Computed values

r2SCAN+rVV10 predicts that CoCu6Al7 (space group P2/m) (-0.75% biaxial strain in the (001) plane) (remark: doubtful: the k-mesh, or the interpolation on it, may be too coarse) has a density of states within about 0.4 eV of the Fermi level of 0.232 states/eV per atom. PBEsol predicts that Ge3Nb2Zr2 (space group C2/m, #12) has a volume of 18 Å³/atom. MACE-MPA-0 (machine-learned potential) predicts that BaCo4InO7 (space group F-43m, #216) has a lowest optical phonon at the zone centre (negative if imaginary) of -86.39 cm⁻¹. vdW-DF-cx predicts that NNbTi (space group P4/nmm, #129) has a formation energy of -1.4 eV/atom. vdW-DF2 predicts that Fe3NiPtTi (space group Pm, #6) (constrained to the MnFe3PtNi lattice) (remark: doubtful) has a magnetic moment of 1.0 μB/atom. BEEF-vdW predicts that BN3Sr2Zn (space group P4/mmm, #123) has a formation energy of -0.6 eV/atom. HSE06 gives semseyite (Pb9S21Sb8) a volume of 27 Å³/atom. Experiment gives it a volume of 25.10 Å³/atom (diffraction). SevenNet-l3i5+D3(BJ) (machine-learned potential) gives N2OTaY (space group P4mm, #99) (remark: without LO-TO splitting) a highest zone-center phonon of 695 cm-1. PET-OMat-S (machine-learned potential) gives Br2Fe2O4Sr3 (space group I4/mmm, #139) a shear modulus (Hill average) of 23.43 GPa, a Young's modulus (Hill average) of 58.17 GPa, an elastic constant C11 of 128.8 GPa, an elastic constant C12 of 69.12 GPa, an elastic constant C13 of 12.47 GPa and an elastic constant C33 of 24.24 GPa. vdW-DF2 gives C18H12N4 (space group P-1, #2) an electron effective mass of 1.75 m_e. r²SCAN predicts that AuIn2 (space group Pnma) (-1% biaxial strain in the (001) plane) has a density of states within about 0.4 eV of the Fermi level of 0.372 states/eV per atom, an energy relative to the unstrained cell of 1.455 meV/atom and a mean in-plane stress, positive in tension of -1.047 GPa. evGW@r2SCAN gives O5SnW (space group C2, #5) (uniaxially strained by +3% along [010], zero transverse strain) a calculated smallest direct gap of 4.695 eV. SevenNet-0 (machine-learned potential) predicts that Ba2GeO6Zr (space group P4/mmm, #123) has an elastic constant C44 of 98.02 GPa, a Poisson's ratio (Hill average) of 0.250, a longitudinal speed of sound in a polycrystal of 6.561 km/s, a transverse speed of sound in a polycrystal of 3.789 km/s and an elastic Debye temperature of 520.8 K. PBEsol predicts that Se4SnTe2Zn5 (space group Pmm2, #25) has a formation energy of -0.1 eV/atom. r²SCAN gives BCU (space group Cmcm, #63) a density of states within about 0.2 eV of the Fermi level of 1.109 states/eV per atom. r2SCAN+D3(BJ) predicts that Mo2NbSe4Te2 (space group P3m1, #156) has a density of states within about 0.2 eV of the Fermi level of 0.237 states/eV per atom, a spin polarisation near the Fermi level of 2.75 % and a largest spin moment on one atom of 0.363 μB. PBEsol gives inverse spinel Mg2O4Ti (space group Imma, #74) (+1.5% isotropic strain within the (010) plane) a lattice constant a of 6.019 Å, a lattice constant b of 5.911 Å, a lattice constant c of 8.600 Å, a density of 3.484 g/cm³, a mean distance to the nearest neighbour of 1.977 Å and a shortest distance from Mg to its first shell of neighbours of 1.968 Å. Experimentally, unstrained Mg2O4Ti (spinel, Fd-3m) has a density of 3.53 g/cm³ (X-ray density). r²SCAN gives As4BeSn2Zn (space group I-42m, #121) a formation energy of -0.3 eV/atom. r²SCAN gives AgCuF6 (space group P312, #149) (applied [1-100]–[0001] shear of +3.6%) a mean distance to the nearest neighbour of 1.899 Å and a shortest distance from Cu to its first shell of neighbours of 1.875 Å. HSE06 gives BiMgN4SbZn (space group Pc, #7) (+2% isotropic strain within the (001) plane) an onset of strong absorption (10 per μm) of 2.436 eV, a reflectance at 589 nm of 27.75 %, a refractive index at 589 nm of 3.227, an extinction coefficient at 589 nm of 0.001, a refractive index at 193 nm of 2.140 and an extinction coefficient at 193 nm of 1.561. r2SCAN+SOC gives Br2Cl2MgTl2 (space group I4/mmm, #139) a volume of 29 Å³/atom. MACE-MPA-0 (machine-learned potential) predicts that CCdN2 (space group R-3m, #166) has a formation energy of 0.0 eV/atom. PET-OMat-S (machine-learned potential) gives AlBa2Zn7 (space group P-4m2, #115) a shear modulus (Hill average) of 14.55 GPa, a Young's modulus (Hill average) of 38.77 GPa, an elastic constant C11 of 61.26 GPa, an elastic constant C12 of 24.75 GPa, an elastic constant C13 of 32.68 GPa and an elastic constant C33 of 45.86 GPa. HSE06 predicts that Rb2PbSe2 (space group Ibam) has a density of 4.389 g/cm³, a mean distance to the nearest neighbour of 3.150 Å, a lattice constant a of 8.138 Å, a lattice constant b of 13.66 Å, a lattice constant c of 7.294 Å and a mean distance from the Se site to its 2 nearest neighbours of 2.967 Å.